Simulation summary

Within GGA-PBEsol, Cd3In2SnO8 in Cm is found to have a shortest center-to-vertex distance in the Cd coordination polyhedron of 2.144 Å and a maximum first-shell Cd–neighbour separation r_max of 2.267 Å.

Within LDA, Au3Cu3Sn5Bi in No. 156 is found to have a calculated band gap of 0.0 eV.

Within LDA, Sr2NI in R-3m (remark: doubtful: it includes the strain energy of another functional's geometry) is found to have an E_f of -1.5 eV per atom.

Within LDA, SnZnO2 in No. 11 (remark: doubtful: it includes the strain energy of another functional's geometry) is found to have an E_f of -1.3 eV per atom.

ordered Hf0.5Ti0.5N in No. 123 was studied in GGA-PBEsol, where its average volume per atom equals 10 Å^3/atom.

Within AM05, CSiO4 in No. 216 (remark: without LO-TO splitting) is found to have a maximum zone-center phonon frequency (no LO-TO splitting) of 1288 cm^-1.

Within EAM (force field), Fe2CoPd2Ni3 in No. 12 is found to have a polycrystalline shear modulus in the Voigt-Reuss-Hill approximation of 52.37 GPa, an aggregate Young's modulus Y (VRH) of 140.8 GPa, an isotropic Poisson ratio (VRH) of 0.344, a polycrystalline longitudinal elastic wave velocity v_l of 4.835 km s⁻¹, a transverse elastic wave velocity in the polycrystal of 2.358 km s⁻¹ and a Debye temperature (elastic) of 341.4 K.

ordered AlP0.5As0.5 in No. 115 was studied in GGA-PBEsol, where its unit cell dimension a equals 3.941 Å, its c lattice constant equals 5.575 Å, its crystal density equals 3.065 g/cm³ and its average nearest-neighbor distance equals 2.400 Å.

LaCo3Si2 in No. 191 was studied in SevenNet-l3i5 (machine-learned potential), where its elastic modulus C44 equals 69.33 GPa, its isotropic Poisson ratio (VRH) equals 0.309, its polycrystalline longitudinal elastic wave velocity v_l equals 5.821 km s⁻¹, its transverse elastic wave velocity in the polycrystal equals 3.060 km s⁻¹ and its Debye temperature (elastic) equals 416.9 K.

hexagonal GeO2 was studied in GGA-PBE (remark: doubtful), where its harmonic mean of the directional hole effective masses equals 4.498 mₑ.

Within r²SCAN, lanarkite-type Pb2MoO5 (-1% uniaxial strain along [010]) is found to have a calculated E_g^dir of 3.284 eV.

CsAlMo2O8 in P-3m1 was studied in SevenNet-l3i5 (machine-learned potential), where its average volume per atom equals 20 Å^3/atom. In the lab, it shows a volume of 17.87 Å³/atom (diffraction).

Within r2SCAN+D3(BJ), ordered AlP0.25As0.75 in No. 25 is found to have an average volume per atom of 22 Å^3/atom.

Within PBE+D3(BJ), ordered Ge0.25Sn0.375Si0.375 in No. 160 (at 0.5 GPa) is found to have a density of states at the Fermi level of 0.028 states/eV per atom.

Within vdW-DF-cx, BN in No. 42 (+2% uniaxial strain along [010], other dimensions held) (remark: without LO-TO splitting) is found to have a maximum zone-center phonon frequency (no LO-TO splitting) of 1388 cm^-1. In experiments on unstrained BN (hexagonal, P63/mmc), the highest zone-centre phonon is 1370 cm⁻¹ (Lorentz oscillator parameters from literature infrared data).

Within PET-OMat-S (machine-learned potential), Cs4Fe2S5 in No. 8 (remark: not the ground state) is found to have an average volume per atom of 41 Å^3/atom.